Simulation summary

monoclinic InO$_3$Sc (C2/m) was studied in PW91, where its average volume per atom equals 13.1 Å³ per atom.

orthorhombic ordered In$_{0.5}$Al$_{0.5}$P$_{0.75}$As$_{0.25}$ (Cmm2) was studied in GGA-PBE, where its average volume per atom equals 24.1 Å³ per atom.

Within MACE-MPA-0 (machine-learned potential), monoclinic Al$_3$Ga$_2$InN$_6$ (Cm) is found to have an average volume per atom of 11.8 Å³ per atom.

rhombohedral ordered Al$_{1.5}$Ga$_{0.5}$O$_3$ (R3) was studied in GGA-PBE, where its average volume per atom equals 9.1 Å³ per atom.

Within LDA, In2AlP2Sb (Imm2) is found to have an average volume per atom of 25.8 Å³ per atom.

Experiment gives MoN (P63mc) a volume of 10.01 Å³/atom (diffraction). WC-type MoN was studied in SevenNet-0 (machine-learned potential), where its average volume per atom equals 10.3 Å³ per atom.

Within GGA-PBE, BiGaO3 (R3c) is found to have an average volume per atom of 12.6 Å³ per atom.

When CdCl3Cs (Pm-3m) is measured, the volume is 28.12 Å³/atom (diffraction). Within MACE-MPA-0 (machine-learned potential), cubic CdCl$_3$Cs (Pm-3m) is found to have an average volume per atom of 30.5 Å³ per atom.